Calculated properties

formula	symmetry	system	theory	volume [Å³ per atom]	measured
Co1 Mo4 Ru1	R-3m, No. 166	under 3 GPa	PBEsol	15.7	-
Cu1 Pt1	P-6m2, No. 187	-	EAM (force field)	12.7	-
CaCdO2	P4/mmm	-	LDA	12.7	-
NbSn4S8Se2	P3m1	-	rev-vdW-DF2	22.8	-
Bi1 O6 Sc1 Sn2	Imm2, No. 44	under 4 GPa	PBE	14.6	-
Cu3Au-type Pt3Zn	-	-	r2SCAN	14.8	volume = 14.75 Å³/atom (diffraction)
Fe3Pd	Cmmm	at 3 GPa	MEAM (force field)	12.4	Fe3Pd (Pm-3m) at ambient pressure: volume = 13.91 Å³/atom (diffraction)
Hg2MgSTe2	Imm2	-1% uniaxial strain along [100]	MACE-MPA-0 (machine-learned potential)	32.6	-
Ba2CaWO6	Fm-3m	-	PET-MAD-S 1.6 (machine-learned potential)	14.8	Ba2CaWO6 (I4/m): volume = 14.81 Å³/atom (diffraction)
zinc-blende TiC	F-43m	-	PBEsol	12.9	TiC (Fm-3m): volume = 10.13 Å³/atom (diffraction)
Ba1 Li2 Se4 Sn1	I-4, No. 82	-	PBE	29.8	-
ordered In0.75Ga0.25N	P3m1, No. 156	-	PBEsol	14.5	-
Ba1 Mn1 O5 Sr2	I4/mcm, No. 140	-	PBE+U	15.9	-
Ge5Si	Imm2	-2% uniaxial strain along [100]	PET-MAD-S 1.6 (machine-learned potential)	22.2	-
ordered Sn0.2Si0.8C	P3m1, No. 156	(0001) in-plane biaxial strain of +0.8%	PET-OMAD-S (machine-learned potential)	11.6	-
In2 N4 Sc1 Y1	Cmmm, No. 65	-	PBEsol	12.6	-
Al2 B2 N3 P1	P-6m2, No. 187	-	r²SCAN+rVV10	15.3	-
silicon(IV) oxide	Ima2, No. 46	uniaxially strained by +0.75% along [100]	PET-MAD-S 1.6 (machine-learned potential)	17.8	unstrained SiO2 (P3221): volume = 12.56 Å³/atom (298 K, diffraction)
BaSrTiPbO6	Pmm2	-	PET-OMat-S (machine-learned potential)	14.8	-
Ru1 Sn2	I4/mcm, No. 140	under 10 GPa	r2SCAN	18.4	Ru1 Sn2 (I4/mcm) at ambient pressure: volume = 19.37 Å³/atom (diffraction)
Ti3W3Ru7	R3m	-1.2% biaxial strain in the (0001) plane	PBEsol	14.6	-
Hf1 Mo3 S8	P-6m2, No. 187	-	r²SCAN+D3(BJ)	18.8	-
ordered Ga0.25Al0.75N	Cm, No. 8	-	PET-OMat-S+D3(BJ) (machine-learned potential)	10.7	-
HfSnO4	Cmmm	-1.2% uniaxial strain along [001]	PBEsol	12.3	-
Cl1 F1 Rb2	Pma2, No. 28	uniaxially strained by -1% along [100]	PBE	32.9	-
trimolybdenum phosphide	I-42m, No. 121	uniaxially strained by -0.75% along [001]	PBEsol	14.2	unstrained Mo3P (I-42m): volume = 14.46 Å³/atom (173 K, diffraction)
Br1 Cd2 Sb1	R-3m, No. 166	-	r2SCAN	28.2	-
Hf1 Pd1 Si1	Pnma, No. 62	-	PBE	16.3	volume = 16.05 Å³/atom (diffraction)
PbAs2Sb2O9	I4/mmm	at 10 GPa	PBE	12.0	-
Al1 N4 Sc2 Y1	I-4m2, No. 119	-	PET-MAD-S 1.6 (machine-learned potential)	11.6	-
Mo1 Si6 Ta1 V1	P2, No. 3	under 6 GPa	CHGNet 0.3.0 (machine-learned potential)	13.3	-
WZrS2Te2	Pm	-	LDA	22.9	-